compound	symmetry	system	experiment	functional	remark	result
Sb4Se3	R-3m	+2% uniaxial strain along [1-100], other dimensions held	-	HSE06+D3(BJ)	-	computed energy band gap 0.00 eV
RuNi5Sn2	I4/mmm	-	-	PBEsol	-	lowest Γ-point phonon frequency excluding acoustic modes (imaginary reported as negative) 66.21 cm-1
InGaSeTe	P3m1	-1.5% biaxial strain in the (0001) plane, other dimensions held	-	DD-r²SCANH+SOC	-	computed energy band gap 0.96 eV
ZrGa	P4/mmm, #123	-	ZrGa (I41/amd): volume 19.20 Å³/atom (diffraction)	r2SCAN	-	cell volume per atom 18.7 Å3/atom
La₂AgZn₃	P6̄m2, #187	-	-	PBEsol	-	crystallographic density Dx 7.306 g/cm³; mean distance to the closest neighbouring atom 2.854 Å; lattice parameter along the a axis 4.635 Å; unit-cell edge length c 7.107 Å; Zn-site bond distance averaged over the first neighbor shell 2.989 Å
BaPtZnAl₂	I4mm, #107	-	-	PBEsol	-	electrical resistivity at 300 K 35.6 μΩ cm
ordered Cd₀.₅Mg₀.₅S₀.₇₅Se₀.₂₅	Pmm2, #25	-	-	LMBJ	doubtful	hole effective mass (harmonic mean over directions) 0.969 m0
Hf₂RhPt₃	P4mm, #99	-	-	r²SCAN-L	-	computed energy band gap 0.00 eV
ordered CuS₀.₅Te₀.₅	R3m, #160	-	-	AM05	-	D(E) averaged from about 0.2 eV below to about 0.2 eV above EF 0.724 states/eV per atom
ordered Cs₀.₂₅Rb₀.₂₅Li₀.₅I	Imm2, #44	+2% biaxial (100) strain at constant perpendicular cell length	-	HSE06	-	computed energy band gap 4.56 eV
GaAl2P3	C222	-	-	HSE06	-	computed energy band gap 2.29 eV
Li2TlCl3	Immm	-	-	r²SCAN0	-	computed Eg^dir 5.960 eV